Computed values

1. 4H-Ge in #194, (0001) face, 20.0 Å film, hydrogen-capped: HSEsol calculated smallest direct gap 0.564 eV
2. orthorhombic PbF2 in #19, (001) face, 16.1 Å film: HSEsol calculated smallest direct gap 5.486 eV; vs lab value: bulk PbF2 (cubic, Fm-3m): band gap = 5.0 eV
3. tetragonal TiSnO4 in #119, (100) face, 3.8 Å film: LDA calculated smallest direct gap 3.357 eV
4. monoclinic W2MoS3Se3 in #8, two-dimensional crystal, 2 layers: HSE06@PBE calculated smallest direct gap 1.994 eV
5. orthorhombic ZnTiO2Cl2 in #25, two-dimensional crystal, 1 layer: LDA+U calculated smallest direct gap 2.269 eV
6. rhombohedral GaAlSb2 in #160, (11-20) face, 8.7 Å film: HSE06@PBE calculated smallest direct gap 1.541 eV
7. SnGe4SeTe4 in R3m, (11-20) surface, 4.2 Å film: PBEsol calculated smallest direct gap 0.579 eV
8. Hg2SSe in P3m1, (11-20) surface, 6.4 Å film: PBE calculated smallest direct gap 1.308 eV
9. γ-GaSe in R3m, sheet, 3 layers: rev-vdW-DF2 calculated smallest direct gap 1.159 eV; vs lab value: GaSe (R3m): band gap = 2.3 eV (film, doped, 3 layers, 77 K, Scanning tunnelling spectroscopy)
10. zinc-blende SiGe in F-43m, (110) surface, 11.9 Å film, hydrogen-capped: HSE06 calculated smallest direct gap 1.715 eV
11. rutile TiO2 in P42/mnm, (001) surface, 8.9 Å film: HSEsol calculated smallest direct gap 3.993 eV; vs lab value: bulk TiO2 (rutile, P42/mnm): smallest direct gap = 3.2 eV
12. β-InSe in P63/mmc, sheet, 1 layer: r2SCAN+D3(BJ)-ATM+SOC calculated smallest direct gap 2.047 eV; vs lab value: bulk InSe (P63/mmc): band gap = 1.28 eV
13. hexagonal Sb2Ge3O9 in #176, two-dimensional crystal, 2 layers: HSE06@PBE calculated smallest direct gap 5.111 eV
14. Sc3C2F in P-3m1, (11-20) surface, 8.3 Å film: vdW-DF2 calculated smallest direct gap 0.467 eV
15. monoclinic WMo2S3Se3 in #8, two-dimensional crystal, 1 layer: HSE06@PBE calculated smallest direct gap 2.223 eV
16. trigonal CdHgS2 in #156: RPBE calculated smallest direct gap 0.283 eV
17. BaZn2P2 in I4/mmm, (101) surface, 3.8 Å film: PBEsol calculated smallest direct gap 0.684 eV
18. CuPt-ordered GaAlAs2, (11-20) face, 10.1 Å film: revPBE+D3(BJ) calculated smallest direct gap 1.181 eV
19. tetragonal Ga2AlSbAs2 in #119: HSE06@PBE calculated smallest direct gap 0.964 eV
20. 2H-SnS2 in P-3m1: HSE06 calculated smallest direct gap 2.677 eV; vs lab value: smallest direct gap = 2.88 eV (CdI2 type, single crystal, forbidden direct transitions, optical absorption)
21. monoclinic MgCdI4 in #12, two-dimensional crystal, 1 layer: PBE0@PBE calculated smallest direct gap 4.215 eV
22. Li3N in P6/mmm, (10-10) surface, 12.5 Å film: PBE+D3 calculated smallest direct gap 1.151 eV
23. trigonal Ag2LiCl2Br in #156, (11-20) face, 7.7 Å film: LAK calculated smallest direct gap 2.896 eV
24. tetragonal MgZn4O5 in #139, (110) face, 8.5 Å film: r2SCAN calculated smallest direct gap 2.007 eV; vs lab value: Zn0.8Mg0.2O (alloy, Fm-3m): smallest direct gap = 4.73 eV (film, abstract says band gap)